DFT results

When YScCTe (space group P63mc) is calculated with DFT-PBEsol (remark: without LO-TO splitting), the highest phonon wavenumber at q = 0 (without LO–TO splitting) is 463 cm^-1.
We ran PET-OMat-S (machine-learned potential) on Mn2FeSn (space group F-43m) (remark: without LO-TO splitting) and found that its highest phonon wavenumber at q = 0 (without LO–TO splitting) is 251 cm^-1.
When ZnBiO2I (space group I4mm) is calculated with DFT-r2SCAN (remark: without LO-TO splitting), the highest phonon wavenumber at q = 0 (without LO–TO splitting) is 490 cm^-1.
We ran optPBE-vdW on MgAgInTe3 (space group Cm) (remark: without LO-TO splitting) and found that its highest phonon wavenumber at q = 0 (without LO–TO splitting) is 248 cm^-1.
When Be2PN3 (space group Cmc21) is calculated with DFT-PBEsol (remark: without LO-TO splitting), the highest phonon wavenumber at q = 0 (without LO–TO splitting) is 1012 cm^-1.
We ran Stillinger-Weber (force field) on Hg3ZnSeTe3 (space group Pmm2) (remark: without LO-TO splitting) and found that its highest phonon wavenumber at q = 0 (without LO–TO splitting) is 260 cm^-1.
When MnBeZn2O4 (space group I-42m) (-0.8% uniaxial deformation along [110]) is calculated with DFT-PBEsol (remark: without LO-TO splitting), the highest phonon wavenumber at q = 0 (without LO–TO splitting) is 666 cm^-1.
When Sn3Ge8Si (space group P3m1) ([11-20]–[0001] shear strain: +4.5%) is calculated with GFN1-xTB (tight binding) (remark: without LO-TO splitting), the highest phonon wavenumber at q = 0 (without LO–TO splitting) is 320 cm^-1.
When MgLaCo2P2 (space group P-3m1) is calculated with DFT-HSE06 (remark: without LO-TO splitting), the highest phonon wavenumber at q = 0 (without LO–TO splitting) is 410 cm^-1.
We ran MACE-MPA-0 (machine-learned potential) on SrCdOSe (space group P63mc) (remark: without LO-TO splitting) and found that its highest phonon wavenumber at q = 0 (without LO–TO splitting) is 495 cm^-1.
When TiHfPtSe6 (space group P312) is calculated with optB88-vdW (remark: without LO-TO splitting), the highest phonon wavenumber at q = 0 (without LO–TO splitting) is 235 cm^-1.
When RbCd4P2As (space group R-3m) (biaxial ε∥ = +1%, (0001) plane) is calculated with DFT-PBEsol (remark: without LO-TO splitting), the highest phonon wavenumber at q = 0 (without LO–TO splitting) is 272 cm^-1.
We ran CHGNet 0.3.0 (machine-learned potential) on Mg2EuAs2 (space group P-3m1) (biaxial ε∥ = -0.5%, (0001) plane) (remark: without LO-TO splitting) and found that its highest phonon wavenumber at q = 0 (without LO–TO splitting) is 230 cm^-1.
When Ba2GeO4 (barium orthogermanate) (space group I4/mmm) (in the Ba2SnO4 lattice) is calculated with r2SCAN+D3(BJ) (remark: without LO-TO splitting), the highest phonon wavenumber at q = 0 (without LO–TO splitting) is 536 cm^-1.
We ran DFT-r2SCAN on HgZn4Te5 (space group I-4m2) (at 4 GPa) (remark: without LO-TO splitting) and found that its highest phonon wavenumber at q = 0 (without LO–TO splitting) is 211 cm^-1.
We ran DFT-PBEsol on La4Se3SCl4 (space group Pm) (biaxial ε∥ = +1.2%, (001) plane) (remark: without LO-TO splitting) and found that its highest phonon wavenumber at q = 0 (without LO–TO splitting) is 243 cm^-1.
When SrCa2O3 (space group P-3m1) is calculated with DFT-r2SCAN (remark: without LO-TO splitting), the highest phonon wavenumber at q = 0 (without LO–TO splitting) is 504 cm^-1.
When Sr2CN2ClBr (space group Cm) is calculated with DFT-r2SCAN (remark: without LO-TO splitting), the highest phonon wavenumber at q = 0 (without LO–TO splitting) is 2033 cm^-1.
When PbSe2 (space group Pa-3) (+2.4% biaxial strain in the (111) plane) is calculated with DFT-HSE06 (remark: without LO-TO splitting), the highest phonon wavenumber at q = 0 (without LO–TO splitting) is 280 cm^-1.
When BaEu4Li (space group P4/mmm) is calculated with SevenNet-l3i5 (machine-learned potential) (remark: without LO-TO splitting), the highest phonon wavenumber at q = 0 (without LO–TO splitting) is 219 cm^-1.
We ran SOGGA on Sc2InGaN4 (space group Pm) (on the lattice of Sc2InAlN4) (remark: without LO-TO splitting) and found that its highest phonon wavenumber at q = 0 (without LO–TO splitting) is 664 cm^-1.
We ran DFT (LDA) on MgSe (magnesium selenide) (space group P42/mnm) (remark: without LO-TO splitting) and found that its highest phonon wavenumber at q = 0 (without LO–TO splitting) is 317 cm^-1.
We ran DFT-PBEsol on NaYS2 (sodium yttrium sulfide) (space group R-3m) (remark: without LO-TO splitting) and found that its highest phonon wavenumber at q = 0 (without LO–TO splitting) is 272 cm^-1. When NaYS2 (R-3m) is measured, the highest zone-centre phonon is 279 cm⁻¹ (powder, Raman).
When PtAu2Al (space group I-4m2) is calculated with DFT-HSE06 (remark: without LO-TO splitting), the highest phonon wavenumber at q = 0 (without LO–TO splitting) is 176 cm^-1.
We ran DFT-r2SCAN on Mo2Ag2Cu (space group I4mm) (+1.6% uniaxial deformation along [001]) (remark: without LO-TO splitting) and found that its highest phonon wavenumber at q = 0 (without LO–TO splitting) is 215 cm^-1.
We ran DFT-PBEsol on Ta2Mo2CN3 (space group Pmm2) (remark: without LO-TO splitting) and found that its highest phonon wavenumber at q = 0 (without LO–TO splitting) is 672 cm^-1.
We ran DFT-HSE06 on VIrCo (space group P63/mmc) (remark: without LO-TO splitting) and found that its highest phonon wavenumber at q = 0 (without LO–TO splitting) is 292 cm^-1.
We ran DFT-r2SCAN on Ga4P2AsSb (space group I-4) (remark: without LO-TO splitting) and found that its highest phonon wavenumber at q = 0 (without LO–TO splitting) is 361 cm^-1.
When FePt2Ni (space group P4/mmm) (+1% biaxial strain in the (001) plane, other dimensions held) is calculated with DFT-PBEsol (remark: without LO-TO splitting), the highest phonon wavenumber at q = 0 (without LO–TO splitting) is 225 cm^-1.
When KRbAg2ZrTe4 (space group P2) is calculated with DFT-HSE06 (remark: without LO-TO splitting), the highest phonon wavenumber at q = 0 (without LO–TO splitting) is 232 cm^-1.
We ran DFT-PBEsol on Cs3RbBr4 (space group Cmmm) (+3% uniaxial deformation along [001]) (remark: without LO-TO splitting) and found that its highest phonon wavenumber at q = 0 (without LO–TO splitting) is 85 cm^-1.
We ran DFT-HSE06 on Ir2PdGa3 (space group P4/mmm) (+1.5% shear strain between [100] and [001]) (remark: without LO-TO splitting) and found that its highest phonon wavenumber at q = 0 (without LO–TO splitting) is 253 cm^-1.